Simulation summary

Task: estimate the r2SCAN result for cubic SnRh6Sb (Fm-3m).
Answer: volume 15.1 Å³ per atom

Q: What does r2SCAN give for SrEuSi (Pnma)?
A: The net magnetic moment is 0.00 μB per atom.

Task: estimate the r2SCAN+rVV10 result for orthorhombic CuLaBaS3 (Cmcm).
Answer: bulk over shear modulus 2.52, longitudinal sound speed 4.10 km/s, transverse sound speed 2.09 km/s, mean sound speed 2.34 km/s, Debye temperature 239 K and minimum lattice thermal conductivity 0.54 W/(m K)

Task: estimate the r2SCAN result for VBe12 (I4/mmm).
Answer: colour CIELAB (L*) 74, colour CIELAB (a*) 2, colour CIELAB (b*) -2 and colour CIELAB (C*) 3

Q: What does r2SCAN+rVV10 give for LaY6Se8 (Fm-3m)?
A: The mean Bader charge (La) is 1.59 e, the mean Bader charge (Y) is 1.76 e and the mean Bader charge (Se) is -1.52 e.

Q: What does r2SCAN give for tetragonal In2Pd8As (P4/mmm)?
A: The mean interband ε2 from 800 to 2500 nm is 42.

Task: estimate the r2SCAN result for cubic AlZnAgCa (F-43m).
Answer: colour CIELAB (L*) 89, colour CIELAB (a*) 1, colour CIELAB (b*) 9 and colour CIELAB (C*) 9

Task: estimate the r2SCAN result for tetragonal GaNi12Hf3 (P4/mmm).
Answer: mean Bader charge (Hf) 1.59 e, mean Bader charge (Ni) -0.44 e and mean Bader charge (Ga) 0.44 e

Q: What does r2SCAN give for orthorhombic GaRh4Ti3 (Pmma)?
A: The states at the Fermi level per eV per atom of its element (Ti 3d) is 1.09, the states at the Fermi level per eV per atom of its element (Rh 4d) is 0.49, the states at the Fermi level per eV per atom of its element (Ga 4s) is 0.022 and the states at the Fermi level per eV per atom of its element (Ga 4p) is 0.21.

Task: estimate the r2SCAN result for monoclinic Ga4Fe3 (C2/m) (remark: metallic, and in good metals electrons carry most of the heat).
Answer: bulk over shear modulus 1.87, longitudinal sound speed 5.25 km/s, transverse sound speed 2.94 km/s, mean sound speed 3.27 km/s, Debye temperature 407 K and minimum lattice thermal conductivity 1.1 W/(m K)
As measured, it has a Debye temperature of 230 K (base-centred monoclinic, calorimetric, specific heat).

Q: What does r2SCAN give for orthorhombic CoScSi2 (Pnma)?
A: The electrons per atom (filled shells, Sc 3d) is 2.1, the band centre from the Fermi level (filled shells, Sc 3d) is -2.75 eV, the electrons per atom (filled shells, Co 3d) is 8.1, the band centre from the Fermi level (filled shells, Co 3d) is -2.15 eV, the electrons per atom (filled shells, Si 3p) is 2.9 and the band centre from the Fermi level (filled shells, Si 3p) is -4.21 eV.

Q: What does r2SCAN shifted to the HSE06 gap give for Cs2AmO2F4 (C2/m)?
A: The refractive index at long wavelengths is 1.64, the electronic permittivity is 2.68, the refractive index at 589 nm is 1.66, the birefringence at long wavelengths is 0.233, the birefringence at 589 nm is 0.248 and the Abbe number is 46.

Task: estimate the r2SCAN+rVV10 result for La2AtBr5 (Pm).
Answer: hole mass (at 2° from [101]) 1.1 m_e, hole mass (along b) 1.4 m_e and hole mass (along [10−1]) 6.6 m_e

Task: estimate the r2SCAN result for rhombohedral RhMg3Ca2 (R-3m).
Answer: colour CIELAB (L*) 82, colour CIELAB (a*) -2, colour CIELAB (b*) -3 and colour CIELAB (C*) 3

Task: estimate the HSE06 result for orthorhombic AuLaSrS3 (Cmcm).
Answer: theoretical band gap 2.52 eV

Q: What does HSE06 give for monoclinic UCe2La3N6 (C2/m)?
A: The sizes of the largest moments within atomic spheres (U) is 0.90 μB and the sizes of the largest moments within atomic spheres (Ce) is 0.87 μB.

Task: estimate the r2SCAN result for tetragonal ZnRh4Sr2Ge3 (P-4m2).
Answer: shear modulus 44.9 GPa, Young's modulus 119 GPa, Poisson ratio 0.33, density 7.77 g/cm³, hydrostatic bulk modulus 117 GPa and universal anisotropy index 0.18

Q: What does r2SCAN+rVV10 give for monoclinic H3PO4 (P2_1/c)?
A: The mean Bader charge (H) is 0.68 e, the mean Bader charge (P) is 3.89 e and the mean Bader charge (O) is -1.48 e.

Task: estimate the r2SCAN result for tetragonal Pd2Y5Sb (I4/mcm).
Answer: formation energy -0.83 eV per atom

Task: estimate the r2SCAN result for orthorhombic VMg2LaN4 (Pmn2_1).
Answer: quadrupole coupling size (Mg) 3.74 MHz, highest NQR line (Mg) 1.01 MHz, field gradient Vzz (V) -2.37 ×10²¹ V/m², field gradient's asymmetry (V) 0.83, quadrupole coupling size (V) 2.98 MHz and highest NQR line (V) 0.592 MHz

Q: What does r2SCAN give for orthorhombic Ga2Mg4Sr (Cmmm)?
A: The wavelength (dip in reflectance) is 720 nm and the reflectance (dip in reflectance) is 61 %.

Task: estimate the r2SCAN+U result for tetragonal CrMnAsO6 (P4_2nm).
Answer: mean Bader charge (Mn) 2.06 e, mean Bader charge (Cr) 1.94 e, mean Bader charge (As) 2.91 e and mean Bader charge (O) -1.15 e

Task: estimate the r2SCAN result for hexagonal Al3RuHf3Si2 (P-62m).
Answer: theoretical band gap 0.00 eV

Task: estimate the r2SCAN+rVV10 result for C11H9CuIN3O (P-1).
Answer: electron mass (at 23° from a) 2.4 m_e, electron mass (at 19° from b) 5.8 m_e and electron mass (at 5° from the normal to the ab plane) 15 m_e

Q: What does r2SCAN+rVV10 shifted to the HSE06 gap give for triclinic C18H20Ag2N4O6S2 (P-1)?
A: The onset of direct absorption at 1 per μm is 3.87 eV, the theoretical onset above band gap is 0.22 eV, the onset of direct absorption at 10 per μm is 4.78 eV, the direct absorption at 589 nm is 0.00 per μm and the efficiency of an ideal solar cell 0.5 μm thick by direct absorption is 0.3 %.

Q: What does r2SCAN+rVV10 give for monoclinic TaCrS4 (P2/m)?
A: The elastic constant (C46) is -0.5 GPa.

Task: estimate the r2SCAN result for monoclinic GaNiSc4 (C2/c).
Answer: plasma frequency 1.91 eV, rms Fermi velocity 1.81 ×10⁵ m/s, resistivity times mean free path 26.5 ×10⁻¹⁶ Ω m², lowest plasma frequency 1.64 eV, highest plasma frequency 2.21 eV and resistivity times mean free path along best axis 20.0 ×10⁻¹⁶ Ω m²

Task: estimate the r2SCAN+rVV10 result for monoclinic RbGeClF2 (P2_1/m).
Answer: formation energy -2.29 eV per atom

Q: What does r2SCAN+rVV10 give for monoclinic In2ScTmTe4 (P2/m)?
A: The electrons per atom (filled shells, Tm 5d) is 1.9, the electrons per atom (filled shells, Sc 3d) is 1.7, the band centre from the Fermi level (filled shells, Sc 3d) is -3.22 eV, the electrons per atom (filled shells, In 5s) is 1.9, the band centre from the Fermi level (filled shells, In 5s) is -4.43 eV and the electrons per atom (filled shells, In 5p) is 1.1.

Q: What does r2SCAN give for CaZn2IrO6 (C2/c)?
A: The field gradient Vzz (Ca) is 3.23 ×10²¹ V/m², the field gradient's asymmetry (Ca) is 0.53, the quadrupole coupling size (Ca) is 3.19 MHz, the highest NQR line (Ca) is 0.664 MHz, the field gradient Vzz (Zn) is 3.66 ×10²¹ V/m² and the field gradient's asymmetry (Zn) is 0.71.

Q: What does r2SCAN give for tetragonal PtMnHf2 (P4/mmm)?
A: The sizes of spin moments (with spin-orbit coupling, Hf) is 0.31 μB, the sizes of spin moments (with spin-orbit coupling, Mn) is 3.14 μB and the net spin moment (with spin-orbit coupling) is 2.13 μB per formula unit.

Task: estimate the r2SCAN result for hexagonal Ni6La2Ca (P6/mmm).
Answer: electrons per atom (filled shells, La 5d) 2.4, band centre from the Fermi level (filled shells, La 5d) -2.50 eV, electrons per atom (filled shells, La 4f) 0.2, band centre from the Fermi level (filled shells, La 4f) -1.74 eV, electrons per atom (filled shells, Ni 3d) 8.9 and band centre from the Fermi level (filled shells, Ni 3d) -1.89 eV